Computed values

MoCrAl3Si (Pc) / DFT-PBEsol / site magnetic moment (max.): 0.95 Bohr magnetons / μ_0M: 0.00 T / magnitude of the spin polarisation of the Fermi-level density of states: 0.00 % / energy change from FM to the most stable non-FM ordering: -6 meV per magnetic atom
V4CoMg3P16O48 (P2, no. 3) / r2SCAN+U (remark: the magnetic order is undecided) / site magnetic moment (max.): 2.63 Bohr magnetons / μ_0M: 0.12 T / energy change from FM to the most stable non-FM ordering: -2 meV per magnetic atom
Rh3Gd (R-3m, no. 166) / DFT (r2SCAN) / site magnetic moment (max.): 7.08 Bohr magnetons / μ_0M: 1.16 T / magnitude of the spin polarisation of the Fermi-level density of states: 8 % / energy change from FM to the most stable non-FM ordering: 7 meV per magnetic atom
MoPb15S16 (I4/mmm, no. 139) / r2SCAN+rVV10 (remark: the magnetic order is undecided) / site magnetic moment (max.): 2.26 Bohr magnetons / μ_0M: 0.05 T / magnitude of the spin polarisation of the Fermi-level density of states: 44 % / energy change from FM to the most stable non-FM ordering: -3 meV per magnetic atom
Ni11Pt20Cu4Au4Zn3 (Cmmm) / DFT (r2SCAN) (remark: the magnetic order is undecided) / site magnetic moment (max.): 1.10 Bohr magnetons / μ_0M: 0.31 T / magnitude of the spin polarisation of the Fermi-level density of states: 51 % / energy change from FM to the most stable non-FM ordering: 0.0 meV per magnetic atom
V5MoNi2 (P-4m2) / DFT (r2SCAN) / site magnetic moment (max.): 0.36 Bohr magnetons / μ_0M: 0.18 T / magnitude of the spin polarisation of the Fermi-level density of states: 47 % / energy change from FM to the most stable non-FM ordering: 4.9 meV per magnetic atom
Mn8Sb16O33 (P1, no. 1) / r2SCAN+U / site magnetic moment (max.): 4.21 Bohr magnetons / μ_0M: 0.00 T / energy change from FM to the most stable non-FM ordering: -25 meV per magnetic atom
MoV6Se11S3 (R3, no. 146) / r2SCAN+D4 (remark: the magnetic order is undecided) / site magnetic moment (max.): 0.96 Bohr magnetons / μ_0M: 0.00 T / energy change from FM to the most stable non-FM ordering: -1 meV per magnetic atom
Sc16AuGe11 (P-4) / DFT (r2SCAN) (remark: the magnetic order is undecided) / site magnetic moment (max.): 0.11 Bohr magnetons / μ_0M: 0.03 T / magnitude of the spin polarisation of the Fermi-level density of states: 17 % / energy change from FM to the most stable non-FM ordering: 4 meV per magnetic atom
Mg2FeTi3N6 (P21/m) / DFT (r2SCAN) / site magnetic moment (max.): 3.51 Bohr magnetons / μ_0M: 0.00 T / magnitude of the spin polarisation of the Fermi-level density of states: 0.00 % / energy change from FM to the most stable non-FM ordering: -31 meV per magnetic atom
Pt9Ni3Mg4 (Pm-3m, no. 221) / BEEF-vdW (remark: the magnetic order is undecided) / site magnetic moment (max.): 0.69 Bohr magnetons / μ_0M: 0.15 T / magnitude of the spin polarisation of the Fermi-level density of states: 31 %
IrAgO3 (F-43m, no. 216) / DFT (r2SCAN) (remark: the magnetic order is undecided) / site magnetic moment (max.): 0.19 Bohr magnetons / μ_0M: 0.10 T / magnitude of the spin polarisation of the Fermi-level density of states: 19 % / energy change from FM to the most stable non-FM ordering: 3 meV per magnetic atom
V2SrRb2O6 (I4/mmm, no. 139) / DFT (r2SCAN) / site magnetic moment (max.): 0.68 Bohr magnetons / μ_0M: 0.00 T / energy change from FM to the most stable non-FM ordering: -41 meV per magnetic atom
GaFe3Ge2 (P6/mmm, no. 191) / DFT (r2SCAN) / site magnetic moment (max.): 2.24 Bohr magnetons / μ_0M: 0.00 T / magnitude of the spin polarisation of the Fermi-level density of states: 0.00 % / energy change from FM to the most stable non-FM ordering: -39 meV per magnetic atom
TcTiSb (F-43m, no. 216) / DFT (r2SCAN) / site magnetic moment (max.): 0.76 Bohr magnetons / μ_0M: 0.25 T / magnitude of the spin polarisation of the Fermi-level density of states: 30 % / energy change from FM to the most stable non-FM ordering: 27 meV per magnetic atom
GaCrB2O6 (R-3, no. 148) / hybrid DFT (HSE06) (remark: the magnetic order is undecided) / site magnetic moment (max.): 2.49 Bohr magnetons / μ_0M: 0.41 T / energy change from FM to the most stable non-FM ordering: 0.0 meV per magnetic atom
ReScMnO7 (P-3, no. 147) / r2SCAN+U+rVV10 (remark: the magnetic order is undecided) / site magnetic moment (max.): 2.62 Bohr magnetons / μ_0M: 0.28 T / energy change from FM to the most stable non-FM ordering: 0.0 meV per magnetic atom
MoTi7N8 (P4/mmm, no. 123) / DFT (r2SCAN) / site magnetic moment (max.): 0.39 Bohr magnetons / μ_0M: 0.00 T / magnitude of the spin polarisation of the Fermi-level density of states: 0.00 % / energy change from FM to the most stable non-FM ordering: -7 meV per magnetic atom
FeB (P-6m2) / DFT (r2SCAN) (remark: the magnetic order is undecided) / site magnetic moment (max.): 0.16 Bohr magnetons / μ_0M: 0.00 T / magnitude of the spin polarisation of the Fermi-level density of states: 0.00 % / energy change from FM to the most stable non-FM ordering: -1 meV per magnetic atom; vs lab value: FeB (Pnma): ordered moment = 1.1 μB (for Fe, 4 K, magnetisation), saturation moment per atom = 0.56 μB (extrapolated to 0 K)
Os5FeMn2 (Amm2, no. 38) / DFT (r2SCAN) / site magnetic moment (max.): 2.91 Bohr magnetons / μ_0M: 0.14 T / magnitude of the spin polarisation of the Fermi-level density of states: 17 %
Gd15CuO24 (R-3) / DFT (r2SCAN) / site magnetic moment (max.): 6.85 Bohr magnetons / μ_0M: 0.00 T / energy change from FM to the most stable non-FM ordering: -9 meV per magnetic atom
Ru2Bi5O12 (C2/m, no. 12) / DFT (r2SCAN) / site magnetic moment (max.): 1.24 Bohr magnetons / μ_0M: 0.00 T / energy change from FM to the most stable non-FM ordering: -76 meV per magnetic atom
Co11TiBa3As36 (P-3, no. 147) / DFT (r2SCAN) (remark: the magnetic order is undecided) / site magnetic moment (max.): 0.73 Bohr magnetons / μ_0M: 0.08 T / magnitude of the spin polarisation of the Fermi-level density of states: 51 % / energy change from FM to the most stable non-FM ordering: 0.0 meV per magnetic atom
CrFe2O4 (P4122, no. 91) / r2SCAN+U (remark: the magnetic order is undecided) / site magnetic moment (max.): 3.97 Bohr magnetons / μ_0M: 0.31 T / energy change from FM to the most stable non-FM ordering: -75.8 meV per magnetic atom; vs lab value: CrFe2O4 (spinel, Fd-3m): saturation moment per atom = 0.29 μB (approximate)
Ru2Rh5O12 (P-1, no. 2) / DFT (r2SCAN) / site magnetic moment (max.): 0.71 Bohr magnetons / μ_0M: 0.00 T / magnitude of the spin polarisation of the Fermi-level density of states: 0.00 % / energy change from FM to the most stable non-FM ordering: -24 meV per magnetic atom
Lu6Fe4Pd5 (Cmmm) / DFT (r2SCAN) (remark: the magnetic order is undecided) / site magnetic moment (max.): 2.85 Bohr magnetons / μ_0M: 0.00 T / magnitude of the spin polarisation of the Fermi-level density of states: 0.00 % / energy change from FM to the most stable non-FM ordering: 0.0 meV per magnetic atom
NbSe2 (Pm) / r2SCAN+rVV10 / site magnetic moment (max.): 0.36 Bohr magnetons / μ_0M: 0.00 T / magnitude of the spin polarisation of the Fermi-level density of states: 0.00 %
Co5Fe4 (I4/mmm, no. 139) / DFT (r2SCAN) / site magnetic moment (max.): 2.96 Bohr magnetons / μ_0M: 2.36 T / magnitude of the spin polarisation of the Fermi-level density of states: 58 % / energy change from FM to the most stable non-FM ordering: 225 meV per magnetic atom
Tl2Ba5Mn5(SO4)12 (P1) / r2SCAN+U (remark: the magnetic order is undecided) / site magnetic moment (max.): 4.29 Bohr magnetons / μ_0M: 0.06 T / energy change from FM to the most stable non-FM ordering: -1 meV per magnetic atom
ReO2 (Pbcn) / DFT (r2SCAN) / site magnetic moment (max.): 0.36 Bohr magnetons / μ_0M: 0.00 T / energy change from FM to the most stable non-FM ordering: -31 meV per magnetic atom
fresnoite-type V3Rb2O8 / r2SCAN+U (remark: the magnetic order is undecided) / site magnetic moment (max.): 0.66 Bohr magnetons / μ_0M: 0.05 T / energy change from FM to the most stable non-FM ordering: 0.0 meV per magnetic atom
Pd6Co3Fe2V (P4/mmm, no. 123) / DFT (r2SCAN) / site magnetic moment (max.): 3.05 Bohr magnetons / μ_0M: 0.77 T / magnitude of the spin polarisation of the Fermi-level density of states: 66 %